* orthorhombic Ba$_3$Pd$_3$Zn$_2$ [Cmcm, #63]: r2SCAN volume 26.5 Å³ per atom
* cubic Zr$_4$Rh$_7$Ga$_6$ [Im$\bar{3}$m, #229]: r2SCAN volume 16.0 Å³ per atom
* monoclinic C$_8$H$_{10}$O$_8$ [P2$_1$/c, #14]: r²SCAN+rVV10 volume 8.5 Å³ per atom
* trigonal Ba$_2$Cu$_2$AlF$_{11}$ [P3$_2$, #145]: r²SCAN+U volume 13.5 Å³ per atom
* orthorhombic potassium trifluoroargentate(II) [Pnma, #62]: r2SCAN volume 16.1 Å³ per atom [experiment: volume 16.09 Å³/atom (293 K, diffraction)]
* rhombohedral Ba$_5$La$_3$S$_8$ [R$\bar{3}$m, #166]: r²SCAN+rVV10 volume 29.2 Å³ per atom
* monoclinic K$_2$HfCl$_8$ [C2/m, #12]: r²SCAN+rVV10 volume 31.5 Å³ per atom
* tetragonal Mn$_2$GeTe$_2$F$_2$ [P$\bar{4}$m2, #115]: r2SCAN volume 20.2 Å³ per atom
* Mg3Ti3In2 [Amm2]: r2SCAN volume 19.8 Å³ per atom
* orthorhombic W$_2$Pd$_3$Pt [Pmm2, #25]: r2SCAN volume 14.9 Å³ per atom
* tetragonal Ba$_2$Ag$_3$SnSb$_4$ [P$\bar{4}$m2, #115]: r²SCAN+rVV10 volume 28.4 Å³ per atom
* LaAsO3 [R-3m]: r²SCAN+rVV10 volume 18.8 Å³ per atom
* orthorhombic ordered Mg$_{0.5}$Zn$_{0.5}$Al$_2$ [Cmc2$_1$, #36]: r2SCAN volume 16.6 Å³ per atom
* Pt2CuSi4 [R-3m]: r2SCAN volume 15.5 Å³ per atom
* monoclinic Ca$_3$B$_2$S$_6$ [C2/c, #15]: r2SCAN volume 20.7 Å³ per atom
* CuNi2SbO6 [P1]: r²SCAN+U volume 10.3 Å³ per atom